Calculated properties

Crystal	Space group	Case	Theory	Remark	Result	experiment
TaPd₉Sb₂	P4/mmm	-	DFT (LDA)	doubtful: it includes the strain energy of another functional's geometry	formation enthalpy -0.39 eV atom⁻¹	-
Hf₅Te₄	I4/m	-	SG4	-	DOS within ~0.4 eV of EF 0.579 states/eV per atom	-
BaCdO2	Pnma	(001) surface, 11.9 Å film	HSE03	-	computed minimum direct energy gap 2.500 eV	-
Zr4C2TeSe	P-6m2	(11-20) surface, 5.2 Å film	DFT (LDA)	doubtful: it includes the strain energy of another functional's geometry	specific surface energy 2.11 J/m^2	-
Y₂Pt₉Ag	P4/mmm	neutral V_Pt defect (site 4 of 4), 24-atom cell, from the pure elements	DFT-PBEsol	doubtful	formation energy E_f 1.28 eV	-
Ni₂PTe₂	P6₃/mmc	Pt_Ni defect, 1 in 12	r2SCAN+D3(BJ)	-	ΔE_sub 0.00 eV	-
CoGe (001)	Pnma	9.1 Å film	DFT-HSE06	-	computed E_gap 0.00 eV	bulk CoGe (P213): band gap 0 eV (metallic, no gap)
HgI₂	-	Al_Hg defect in a sheet, 1 in 8	DFT-r2SCAN	doubtful	work function φ 4.80 eV	-
FePtNi	C2	(001) surface, 10.6 Å film	PBEsol+DMFT	-	computed E_gap 0.00 eV	-
Pd₄Au₅ (001)	Immm	11.9 Å film	PET-OMat-S (machine-learned potential)	-	specific surface energy 1.42 J/m^2	-
TaNb4Mo5	P4/mmm	(110) surface, 9.0 Å film	BEEF-vdW	doubtful: it includes the strain energy of another functional's geometry	specific surface energy 2.68 J/m^2	-
Ti4NbCN4	R3m	neutral Ti vacancy (site 3 of 4), 40-atom cell, from the pure elements	DFT-PBEsol	doubtful	formation energy E_f 3.55 eV	-
ZrTaSi (100)	P4/nmm	5.7 Å film	vdW-DF3-opt2	-	work function φ 4.24 eV	-
TiIrP (10-10)	P-62m	5.4 Å film	DFT-r2SCAN	-	⟨dNN⟩ 2.417 Å; film thickness t from the outermost nuclear positions 3.904 Å; minimum interatomic distance 2.368 Å	-
sphalerite (ZnS)	-	Ni_Zn defect, 1 in 16	r2SCAN+rVV10	doubtful: the run may have ended in a false, metastable or unconverged electronic or spin state	ΔE_sub 1.90 eV	-
Ir₃Pt	I4/mmm	Ni_Pt defect, 1 in 8	DFT-r2SCAN	-	DOS within ~0.4 eV of EF 1.069 states/eV per atom	-